Crystal  Symmetry  System  measured  Functional  Remark  Result
CdSnS2  C2, monoclinic  -  -  optB88-vdW  -  volume 25.9 Å^3/atom
RuBaP  P4/nmm, tetragonal  -  -  r²SCAN+D3(BJ)  -  electronic density of states near the Fermi level (within about 0.2 eV) 0.581 states/eV per atom
Ag7CuGe  Imm2, orthorhombic  -  -  r2SCAN  -  E_f 0.10 eV atom⁻¹
GeSnO3  R-3, rhombohedral  -  -  r²SCAN0  -  theoretical energy band gap 4.67 eV
Co3IrNb2  R-3m, rhombohedral  -  -  PBEsol  -  lowest Γ-point phonon frequency excluding acoustic modes (imaginary reported as negative) -85.21 cm^-1
PtSn3S6Se2  P3m1, trigonal  -  -  TM  -  theoretical energy band gap 0.45 eV
Ga2AlAg3O6  C2/m, monoclinic  in the unit cell of Na3AlGa2O6  -  CAM-B3LYP  -  theoretical energy band gap 5.04 eV
Ni4Cr  I4/m, tetragonal  -  -  MACE-MPA-0 (machine-learned potential)  -  isotropic shear modulus μ (Hill approximation) 99.92 GPa; Hill Young's modulus EH 257.8 GPa; elastic tensor component C11 312.2 GPa; elastic tensor component C12 134.3 GPa; elastic tensor component C13 165.5 GPa; elastic tensor component C33 285.3 GPa
LaSrNS  R3m, rhombohedral  in the unit cell of CaLaNS  -  r2SCAN  -  theoretical energy band gap 1.78 eV
1T-PtS2  -  -1.5% (10-10) biaxial strain  unstrained PtS2 (P-3m1): volume 18.26 Å³/atom (diffraction)  LDA  -  volume 16.4 Å^3/atom
Sc4SnO8  C2/m  -  -  r2SCAN  -  static dielectric constant κ 12.1
SnIr3Ti3Li3Si2  Imm2, orthorhombic  +0.75% (100) biaxial strain  -  HSE06  without LO-TO splitting  highest optical phonon frequency at Γ 490 cm^-1